1. ε-Ti2N in P42/mnm, (001) surface, 7.5 Å film: DFT (PBE) workfunction 3.2 eV
2. YInO3 in R32: DFT-LDA volume per atom 13 Å³ per atom [expt.: YInO3 (P63cm): volume 13.86 Å³/atom (diffraction)]
3. orthorhombic ordered PtGe0.5Si0.5 in Pmn21: DFT (PBEsol) (remark: doubtful: it includes the strain energy of another functional's geometry) E_form -0.6 eV per atom
4. monoclinic KLaTi2O6 in Cm, neutral V_Ti (site 1 of 2), calculated in a cell of 30 atoms: DFT-LDA total spin magnetic moment of the cell 3.999 μB, largest atomic spin magnetic moment 0.610 μB